{"formula": "Sn2GeSi", "sg": "No. 5", "case": "+2.4% uniaxial deformation along [100], cell otherwise fixed", "xc": "PET-OMat-S (machine-learned potential)", "elastic strain energy [meV/atom]": 4.695, "uniaxial tensile stress (negative in compression) [GPa]": 2.173}
{"formula": "ZnIn2O2Se2", "sg": "No. 5", "xc": "PBEsol", "remark": "without LO-TO splitting", "highest Γ-point phonon frequency [1/cm]": 494}
{"formula": "1T-ZrTe2", "case": "+2% [11-20] uniaxial strain", "xc": "r2SCAN+D3(BJ)", "cell parameter a [Å]": 3.994, "lattice constant c [Å]": 6.676, "theoretical density [g/cm³]": 6.164, "avg. NN distance r_NN [Å]": 2.898, "minimum distance from Te to its nearest neighbors [Å]": 2.898, "longest Te–X distance (X = first-shell neighbor) [Å]": 2.913, "observed": "unstrained ZrTe2 (P-3m1): a = 3.956, c = 6.657 Å, density = 6.38 g/cm³"}
{"formula": "CaMgS2", "sg": "No. 123", "case": "+2.4% biaxial strain parallel to (001)", "xc": "PBEsol", "volume per atom [Å³ per atom]": 20.9}
{"formula": "Cd6Se3STe2", "sg": "C2", "xc": "SevenNet-l3i5+D3(BJ) (machine-learned potential)", "G_H [GPa]": 11.86, "E_Hill [GPa]": 32.82, "Γ-point frequency of the computational cell's topmost phonon branch [1/cm]": 251.3, "Cd3Se2Te–Cd3S2Te mixing energy (I-4m2 endmembers as reference) [meV/atom]": 0.238, "ν_H": 0.384, "longitudinal sound velocity v_l (polycrystalline) [km/s]": 3.366}
{"formula": "Ti6HfTa2In3", "sg": "Cmmm", "xc": "HSE06", "near-Fermi-level density of states (DOS, window half-width ≈ 0.4 eV) [states/eV per atom]": 0.714}
{"formula": "BaMg2Cu2", "sg": "No. 69", "xc": "AM05", "near-Fermi-level density of states (DOS, window half-width ≈ 0.4 eV) [states/eV per atom]": 0.565}
{"formula": "PtAu3", "sg": "C2/m", "case": "-1.2% biaxial strain in the (001) plane", "xc": "PBEsol", "near-Fermi-level density of states (DOS, window half-width ≈ 0.2 eV) [states/eV per atom]": 0.395, "Fermi-surface average of v_F [10⁵ m/s]": 7.842, "elastic strain energy [meV/atom]": 1.753, "half-trace of the in-plane stress tensor (compression negative) [GPa]": -1.386}